Computed values

* NbReS4 (R3m): r2SCAN+D3(BJ) cell volume per atom 18.1 Å^3/atom
* Ti3Pt2NiSi3 (#44): r2SCAN0 calculated minimum direct energy gap 2.117 eV
* fct iron platinum, P = 8 GPa: DFT (r2SCAN) net spin moment 1.78 μB per atom [experiment: FePt (P4/mmm) at ambient pressure: net moment = 1.7 μB/atom]
* NiCuIn (Imma), at 4.5 GPa: hybrid DFT (HSE06) N(E) within ~0.2 eV of E_F 0.351 states/eV per atom
* CoNi2Zn (#123): MS-B86bl (remark: doubtful: it relaxed to a cell whose proportions differ from the given one's by over 8%) cell volume per atom 11.4 Å^3/atom
* Pt5SnSb (#123): BLYP (remark: doubtful: it includes the strain energy of another functional's geometry) E_form -0.08 eV/atom
* Ge2S3Se (Pm): r2SCAN+D3(BJ) density ρ 4.336 g cm⁻³, average nearest-neighbor distance ⟨d_NN⟩ 2.422 Å, lattice parameter a 5.943 Å, unit-cell parameter b 3.455 Å, c lattice constant 5.974 Å, β angle of the conventional unit cell 90.00 deg
* fergusonite YNbO4 (C2/c), -2.25% biaxial strain in the (010) plane: hybrid DFT (HSE06) calculated minimum direct energy gap 5.481 eV, strain energy per atom 14.97 meV atom⁻¹, ⟨σ_∥⟩ (tension positive) -8.673 GPa [experiment: unstrained YNbO4 (C2/c): band gap = 4.1 eV]
* FeIr4In3 (#123): MACE-MPA-0 (machine-learned potential) lowest zone-centre optic mode frequency (negative when imaginary) 69.28 cm⁻¹
* Ti5Ir4Al (#123): r2SCAN+rVV10 N(E) within ~0.2 eV of E_F 1.028 states/eV per atom
* ScZr2As (#63): MACE-MPA-0 (machine-learned potential) (remark: without LO-TO splitting) highest Γ-point phonon frequency 207 cm⁻¹
* Sn5Si4C3 (#6): DFT (PBEsol) cell volume per atom 20.1 Å^3/atom